Cu2Mn2AsSb (space group P4mm, tetragonal) (+2.4% [001] uniaxial strain) was studied in MACE-MPA-0 (machine-learned potential) (remark: not the ground state), where its V/N equals 16 A^3/atom.

Cd2SSe (space group R3m, rhombohedral) (biaxial ε∥ = +0.5%, (0001) plane) was studied in Stillinger-Weber (force field), where its lowest optical phonon frequency at Γ (imaginary shown as negative) equals 84.57 cm⁻¹.

Within DFT (PBE), Zr3NiSi4 (space group Pm, monoclinic) is found to have an electronic density of states near the Fermi level (within about 0.2 eV) of 0.564 states/eV per atom.

V5Ge3 (space group I4/mcm, tetragonal) was studied in DFT (PBE), where its mass per unit volume equals 7.034 g/cm³, its avg. NN distance rNN equals 2.501 angstrom, its lattice constant a equals 9.587 angstrom, its unit-cell edge length c equals 4.856 angstrom and its average first-shell bond length around the V site equals 2.706 angstrom. Experimentally, V5Ge3 (I4/mcm) has a = 9.566, c = 4.841 Å (polycrystal, powder X-ray diffraction).

CrMn2ScN (space group P4/mmm, tetragonal) was studied in PET-OMat-S (machine-learned potential), where its compression modulus equals 149 GPa.

Within SevenNet-0 (machine-learned potential), VWSi4 (space group C2/m, monoclinic) (+2% [010] uniaxial strain) is found to have a strain-induced change in total energy of 2.645 meV per atom and a uniaxial stress (+ tensile, − compressive) of 3.158 GPa.

Within GW (G0W0 from PBE), cubic perovskite CsCaCl3 (biaxial ε∥ = -1.5%, (110) plane) is found to have a calculated energy gap of 7.9 eV.

HfSi3C3Sn (space group R3m, rhombohedral) was studied in rev-vdW-DF2, where its heat of formation equals 0.0 eV/atom.